DFT results

Hf₄AuS₈(001) (space group F-43m, No. 216), t_film = 5.2 Å | HSE06 | mean density of states in a window of roughly ±0.2 eV centred on EF 0.382 states/eV per atom
ZrAu2 (space group I4/mmm) | MACE-MPA-0 (machine-learned potential) | cell volume per atom 19.2 Å³/atom
Cu₃Nb₂O₈ (space group P-1, No. 2) | GGA-PBEsol (remark: not the ground state) | mean density of states in a window of roughly ±0.4 eV centred on EF 0.295 states/eV per atom | spin polarization ratio near the Fermi energy -8.61 % | largest atomic spin magnetic moment 0.541 Bohr magnetons; vs measured: ordered moment 0.89 μB (for Cu, the larger of two copper sites' moments, at 1.6 K, by neutron diffraction, on a powder)
La₂WN₄(001) (space group Fddd, No. 70), t_film = 9.8 Å | GGA-PBEsol | surface energy σ 0.98 J/m²